| Formula | Space group | Functional | Remark | Result | measured |
|---|---|---|---|---|---|
| SiGe | I-4m2 | GFN1-xTB (tight binding) | without LO-TO splitting | top optical phonon 167 cm⁻¹ | Si0.5Ge0.5 (diamond-type random alloy, Fd-3m): highest zone-centre phonon = 490 cm⁻¹ (film, 300 K, Raman scattering) |
| rock salt chromium mononitride | Fm-3m | PET-OMat-S (machine-learned potential) | not the ground state | volume 8.8 Å³ per atom | volume = 8.92 Å³/atom (diffraction) |
| intermetallic Eu<sub>5</sub>Zn<sub>5</sub>In | P-6m2 | PBE+U | - | energy of formation -0.27 eV per atom | - |
| Na2CoCrO4 | C2/c | PBE+U | - | net moment 0.00 μB per atom | - |